fluorite-type BaCl2; HSE06@PBE; calculated lowest direct band-gap energy E_dir 6.929 eV
TaNb2V3N6 [P-6]; PET-OMat-S (machine-learned potential); modulus of rigidity (Hill average) 152.9 GPa; aggregate Young's modulus Y (VRH) 391.4 GPa; elastic stiffness c11 470.7 GPa; elastic stiffness c12 228.0 GPa; elastic stiffness c13 168.7 GPa; elastic stiffness c33 604.1 GPa
NbC, (110) film, about 13 Å thick, with Ti for the outermost Nb; GGA-PBEsol; E_vac − EF 3.65 eV
α-Ti2O3(0001) surface, 6.9 Å film; GGA-PBEsol; average nearest-neighbor distance 1.908 Å; height difference between the highest and lowest nuclei in the film 5.525 Å; minimum distance between any two atoms 1.816 Å
GaAl3O6 [R3]; SevenNet-0 (machine-learned potential); volume per atom 9.1 Å³/atom
CdZn2O3 [P63mc], neutral O vacancy (next to 3 Cd and 1 Zn), 48-atom cell; r2SCAN+D3(BJ)-ATM; calculated largest gap near EF 0.564 eV; calculated energy of the lowest unoccupied state relative to the highest occupied state 0.564 eV
NaNCO(11-20) surface [R3m], 6.9 Å film; DFT-LDA; calculated energy gap 4.55 eV
NiCuAl2(010) surface [Cm], 5.8 Å film; r²SCAN; electronic density of states near the Fermi level (within about 0.2 eV) 0.484 states/eV per atom
Lu6ZnSnC2 [P4/mmm]; GGA-PBEsol; electronic density of states near the Fermi level (within about 0.4 eV) 0.407 states/eV per atom
K2Se3 [Cmc21]; PET-MAD-S 1.6 (machine-learned potential); volume per atom 31.1 Å³/atom; vs lab value: volume 30.89 Å³/atom (diffraction)
Ga3As2Sb [I-4m2], (100) surface, 4.1 Å film; GGA-PBE; calculated lowest direct band-gap energy E_dir 0.973 eV
Si3CGe2 [P3m1]; GGA-PBEsol; volume per atom 17.5 Å³/atom
BaIn4(100) surface [I4/mmm], 9.9 Å film; r²SCAN; E_vac − EF 3.80 eV
Si2N2O [Cmc21]; GGA-PBEsol; hole effective mass mh* harmonically averaged over directions 2.328 m₀
B2 LuAu [Pm-3m], (110) surface, 14.8 Å film; r²SCAN; average nearest-neighbor distance 2.963 Å; height difference between the highest and lowest nuclei in the film 12.43 Å; minimum distance between any two atoms 2.910 Å
Ni2GaAl2(11-20) surface [P3m1], 8.0 Å film; GGA-PBEsol; E_vac − EF 4.78 eV
Li2AgPb(110) surface [F-43m], 4.7 Å film; DFT-LDA (remark: doubtful: it includes the strain energy of another functional's geometry); surface energy per unit area 0.73 J/m^2
Nb3VC2N2(11-20) surface [P-6m2], 7.3 Å film; PET-MAD-S 1.6 (machine-learned potential); surface energy per unit area 1.98 J/m^2
NaSbTe2(11-20) surface [P3m1], 15.6 Å film; GGA-PBEsol (remark: doubtful: the cells may differ in a second way, such as a distortion that only some of them made, so their differences needn't come from the stated change); surface energy per unit area 0.06 J/m^2
NiFe(10-10) surface [R-3m], 5.8 Å film; EAM (force field); surface energy per unit area 1.78 J/m^2
ordered Hf0.75Ti0.25N [Pmmm], Zr on the Hf site (site 1 of 2), 1 in 12; r²SCAN; a-axis length 3.163 Å; b 4.459 Å; c lattice constant 6.311 Å; ⟨dNN⟩ (dopant site, 6-fold coordination) 2.268 Å; per-atom volume change ΔV/V0 0.372 %
BaCuF4 [Cmc21], neutral F monovacancy (site 3 of 4), 24-atom cell; GGA-PBEsol; total magnetization of the cell 1 Bohr magnetons; maximum local spin moment 0.587 Bohr magnetons
TaP(11-20) surface [P-6m2], 13.1 Å film; SCAN (remark: doubtful: it includes the strain energy of another functional's geometry); surface energy per unit area 2.76 J/m^2
Sr2TiNbO6 [I4/m], La substituting for Sr, 1 in 6; vdW-DF2 (remark: doubtful: it includes the strain energy of another functional's geometry); ΔE_sub 0.25 eV
layered LiCoO2, neutral H interstitial defect, 28-atom cell; HSEsol; calculated largest gap near EF 2.268 eV; calculated energy of the lowest unoccupied state relative to the highest occupied state 0.351 eV; total magnetization of the cell 1 Bohr magnetons; maximum local spin moment 0.372 Bohr magnetons
ordered Ge0.5Si0.5O2(010) surface [Cmmm], 9.2 Å film; GGA-PBEsol; electron affinity χ 5.63 eV
AgCuNiSn [F-43m]; GGA-PBE; a-axis length 6.276 Å; crystallographic density Dx 9.373 g/cm3; average nearest-neighbor distance 2.717 Å; minimum distance between any two atoms 2.717 Å
InBi(110) surface [F-43m], 4.7 Å film; GGA-PBEsol; average nearest-neighbor distance 2.872 Å; height difference between the highest and lowest nuclei in the film 3.072 Å; minimum distance between any two atoms 2.872 Å
Si4Ge3C [P-43m]; vdW-DF-cx; electronic density of states near the Fermi level (within about 0.4 eV) 0.099 states/eV per atom
Sr2CaMgC4O12 [Pm]; r²SCAN; average electron effective mass 1.83 m₀
Pb2TeSe [Cm]; WC (remark: doubtful: it includes the strain energy of another functional's geometry); formation energy from the elements -0.39 eV/atom
GeSi9 [R3m], neutral Si vacancy (site 7 of 9), 40-atom cell; GGA-PBEsol; mean radial displacement of the defect's first coordination shell (positive outward) -0.567 Å; maximum change in position of a host atom 1.919 Å